Simulation summary

## HfVSSe3 (P3m1)
PBE+D3(BJ) results
volume: 21.0 Å³ per atom

## ordered Hf0.25Zr0.25Ti0.5Si (Pmmm)
PBEsol results
volume: 15.8 Å³ per atom

## wurtzite GaN (P63mc)
RPBE results
elastic constant C33: 314.9 GPa
elastic constant C44: 79.88 GPa
Poisson's ratio (Hill average): 0.242
Vickers hardness (empirical estimate): 14.24 GPa
longitudinal speed of sound in a polycrystal: 6.969 km/s
transverse speed of sound in a polycrystal: 4.065 km/s
lab value: C33 398 GPa (wurtzite), C44 105 GPa (298 K), Poisson's ratio 0.183 (298 K), microindentation hardness 12 GPa (300 K), longitudinal speed of sound 7.8 km/s (from the single-crystal elastic constants), transverse speed of sound 4.444 km/s (single crystal, average of measured single-crystal elastic constants)

## ordered CsSnCl1.5Br1.5 (Pmmm)
PBE results
energy of formation: -1.41 eV per atom

## Zr4CN3 (Pm-3m), -4.5% biaxial strain in the (001) plane
PBEsol results
density: 7.775 g/cm³
mean distance to the nearest neighbour: 2.189 Å
shortest distance from N to its first shell of neighbours: 2.189 Å
longest distance from N to its first shell of neighbours: 2.335 Å
strain normal to the (001) plane: 1.869 %

## Ni4AuCuSn2 (R-3m), ε_biax = +4.5% in the (0001) plane
PBEsol results
volume: 14.4 Å³ per atom

## AuCu5I6 (P3m1), ε_biax = +1% in the (11-20) plane
PBEsol results
energy relative to the unstrained cell: 1.118 meV/atom
mean in-plane stress, positive in tension: 0.668 GPa

## Pb2TiSnO6 (Fm-3m), +2% uniaxial strain along [110]
PBE results
density: 8.402 g/cm³
mean distance to the nearest neighbour: 2.140 Å
shortest distance from Pb to its first shell of neighbours: 2.742 Å
longest distance from Pb to its first shell of neighbours: 2.992 Å
mean transverse strain: -0.538 %

## rocksalt silver fluoride (Fm-3m), uniaxial strain ∥ [001]: -2.4%
LDA results
lowest optical phonon at the zone centre (negative if imaginary): 197.2 cm⁻¹

## WNi2Al (Fm-3m)
PBE results
volume: 12.9 Å³ per atom

## ordered In0.5Al0.5P (R3m), ε_biax = +1% in the (0001) plane
PBE results
hole mass (harmonic mean over directions): 0.292 m_e
energy relative to the unstrained cell: 2.180 meV/atom
mean in-plane stress, positive in tension: 1.462 GPa

## nickel oxide (P4/nmm)
rev-vdW-DF2 results
density: 5.982 g/cm³
mean distance to the nearest neighbour: 1.901 Å
lattice constant a: 3.718 Å
lattice constant c: 3.000 Å
mean distance from the Ni site to its 4 nearest neighbours: 1.901 Å
lab value: NiO (NaCl type, Fm-3m): density 6793 kg/m³